{"compound": "tetragonal C2NNbZr2", "space_group": "I4/mmm, No. 139", "method": "GGA-PBEsol", "mean atomic volume [Å³/atom]": 11.9}
{"compound": "stannite CZTS", "system": "+3% [100] uniaxial strain", "method": "r²SCAN", "mean atomic volume [Å³/atom]": 19.9, "lab value": "unstrained Cu2ZnSnS4 (I-4): volume 20.02 Å³/atom (293 K, diffraction)"}